DFT results

Sr3BaSbBr5 in Imm2, (010) in-plane biaxial strain of -2.4% / PBEsol (remark: doubtful) / direction-averaged optical dielectric constant 4.540 / mean long-wavelength refractive index 2.131
BaCd3Te4 in P4/mmm / LDA / electronic density of states near the Fermi level (within about 0.2 eV) 0.484 states/eV per atom
AlIr3V2 in P4/mmm / TM (remark: doubtful: the cell isn't fully relaxed) / heat of formation -0.6 eV per atom
ordered Ba0.8Ca0.2Te in I4/mmm, +2.4% biaxial (110) strain at constant perpendicular cell length / PET-OMat-S (machine-learned potential) / lowest ω_opt(Γ) (< 0 if imaginary) -32.48 cm-1
Pb2ZnBeN4 in I-4 / PBEsol / C44 93.72 GPa / Poisson's ratio νH in the Hill approximation 0.291 / longitudinal wave speed cL in a polycrystal 5.068 km s⁻¹ / polycrystalline transverse sound velocity 2.750 km s⁻¹ / Debye temperature ΘD from the average sound velocity 387.6 K
AgIn2 in Fm-3m / LAK / mean atomic volume 27 Å^3/atom [experiment: AgIn2 (I4/mcm): volume = 22.17 Å³/atom (diffraction)]
Sc2SiGeO7 in Cm, (001) in-plane biaxial strain of -2.25% / r2SCAN / static dielectric constant κ 11
TiMo2Se6 in C2/m / r2SCAN+rVV10 / VRH shear modulus G 24.80 GPa / E_VRH 61.69 GPa / Poisson's ratio νH in the Hill approximation 0.244
Pt10RhIr in I4/mmm, under 3 GPa pressure / PBEsol (remark: without LO-TO splitting) / highest Γ-point phonon frequency 215 cm-1
RuCoW in Imm2 / PBEsol / lowest ω_opt(Γ) (< 0 if imaginary) 104.2 cm-1
InV6Sb in Pm-3 / PBEsol (remark: without LO-TO splitting) / highest Γ-point phonon frequency 265 cm-1
Fe2P-type Pd2Ge, (0001) in-plane biaxial strain of +1% / r2SCAN / electronic density of states near the Fermi level (within about 0.2 eV) 0.234 states/eV per atom / E(ε) − E(0) 1.402 meV/atom / mean in-plane stress σ∥ (positive = tensile) 1.363 GPa
HfV3S3Se5 in Pm / HSE06+D3(BJ) (remark: doubtful: it includes the strain energy of another functional's geometry) / heat of formation -1.1 eV per atom
Zn2Mg3Ca3 in P-62m / r2SCAN / electronic density of states near the Fermi level (within about 0.2 eV) 0.660 states/eV per atom
NiPtMoW in Pmmm / HSE06 / heat of formation 0.0 eV per atom
W3TaCN3 in Pmm2 / r2SCAN-L / mean atomic volume 11 Å^3/atom
Cd5HgS3Se3 in P3m1 / LDA (VWN) (remark: doubtful: the gap is so narrow that the bands may be crossed or inverted) / calculated bandgap energy 0.1 eV
ordered Mg0.5Cd0.5S0.75Se0.25 in R3m / HSE06 / mean atomic volume 25 Å^3/atom
BaLaIn2 in P4/mmm / HSE06 (remark: without LO-TO splitting) / highest Γ-point phonon frequency 102 cm-1
In2Mg6La in P4/mmm / HSE06 (remark: without LO-TO splitting) / highest Γ-point phonon frequency 255 cm-1
ordered Sn0.5Ge0.25Si0.25 in P3m1 / GFN1-xTB (tight binding) / mean atomic volume 28 Å^3/atom
VRb2F4 in I4/mmm / WC / maximum atom-resolved spin moment 2.673 Bohr magnetons
TiV2Ga4 in I4/mmm / SevenNet-l3i5 (machine-learned potential) / lowest ω_opt(Γ) (< 0 if imaginary) 108.8 cm-1
CaBaOSe in P6_3mc / SevenNet-0 (machine-learned potential) / VRH shear modulus G 16.91 GPa / E_VRH 45.01 GPa / C11 70.31 GPa / C12 35.78 GPa / C13 34.80 GPa / C33 52.29 GPa